Calculated properties

| Compound | Space group | System | Theory | Remark | Result | expt. |
|---|---|---|---|---|---|---|
| Pb2CdSnS4 | P4mm, No. 99 | (001) in-plane biaxial strain of +1% | r²SCAN | - | lattice parameter a 4.175 Å; c lattice constant 11.61 Å; theoretical density 6.351 g/cm3; average nearest-neighbor distance 2.727 Å; shortest S nearest-neighbour distance 2.592 Å; maximum first-shell bond length around sulfur 3.257 Å | - |
| PbSi4O9 | P-6c2, No. 188 | - | PBEsol | - | bulk modulus B 143 GPa | - |
| MnTe2 | Cmce, No. 64 | - | rev-vdW-DF2 | - | total magnetic moment per atom 0.91 Bohr magnetons per atom | - |
| MnZn12 | Im-3, No. 204 | - | PBEsol | - | total magnetic moment per atom 0.17 Bohr magnetons per atom | - |
| ScMn2B6 | Immm, No. 71 | (010)-layered antiferromagnetic order | r²SCAN | - | N(E) within ~0.4 eV of EF 0.233 states/eV per atom; maximum atom-resolved spin moment 1.961 μ_B; energy difference ΔE with respect to the ferromagnetically initialised state -129.2 meV per Mn atom | - |
| Hg6ZnCd5Se4Te8 | Fmm2 | - | r²SCAN | - | V/N 32.6 Å³ per atom | - |
| Sr3As2O4Te2 | R-3m | - | HSE06+D3(BJ) | doubtful: it includes the strain energy of another functional's geometry | ΔEf -1.60 eV per atom | - |
| Ti2Co | I4/mmm | +1.2% uniaxial strain along [110] | HSE06 | - | V/N 14.9 Å³ per atom | unstrained Ti2Co (Fd-3m): volume = 12.70 Å³/atom (diffraction) |